First-principles data

- Ca1 In5 Pt1 (space group P4/mmm): LDA ΔHf -0.47 eV per atom
- Ir1 Ru5 Ti2 (space group Amm2): PBEsol intrinsic resistivity at 300 K 47.6 μΩ-cm
- Al2 Mn1 Y1 (space group Cmcm): PET-OMat-S (machine-learned potential) lowest q = 0 optical phonon frequency ν_opt (minus sign if imaginary) 88.29 cm⁻¹
- Al5 As4 B2 Sb3 (space group R3m): HSE06 ΔHf -0.11 eV per atom
- ordered Mg2Ta0.5Nb0.5N3 (space group Cm), 5 GPa: r2SCAN (remark: without LO-TO splitting) ω_max(Γ) 845 cm⁻¹
- Nb1 Zn2 (space group P6/mmm): r2SCAN ΔHf -0.08 eV per atom
- Al6 Hf4 Nb1 W1 (space group C2/m): PET-OMat-S (machine-learned potential) lowest q = 0 optical phonon frequency ν_opt (minus sign if imaginary) 35.20 cm⁻¹
- Nb2PtNi (space group P4/mmm): PBEsol lowest q = 0 optical phonon frequency ν_opt (minus sign if imaginary) 121.9 cm⁻¹, phonon-induced electrical resistivity parallel to the basal plane at 300 K 11.78 μΩ-cm, c-axis ρe-ph at 300 K 9.497 μΩ-cm, λ 0.382, 300 K electron mean free path 7.544 nm
- MnF2Cl2 (space group P2/c), at 4.5 GPa: r2SCAN+rVV10 unit cell dimension a 4.804 angstrom, unit-cell parameter b 6.782 angstrom, c-axis lattice parameter 4.835 angstrom, ρ_calc 3.506 g/cm3, mean nearest-neighbour (NN) spacing 1.945 angstrom, mean Mn-site bond distance (CN = 6) 1.975 angstrom
- indium(III) arsenate (InAsO4) (space group Cmcm), keeping the InVO4 lattice: HSE06 theoretical minimum direct band gap 3.450 eV
- α-molybdenum monoboride: r2SCAN+SOC cell volume per atom 10.3 Å3/atom [experimental value: volume = 10.23 Å³/atom (diffraction)]
- Li1 Lu2 O6 Ru1 (space group P2_1/c), under uniaxial strain of -2.4% in the [010] direction: r2SCAN theoretical band gap 0.88 eV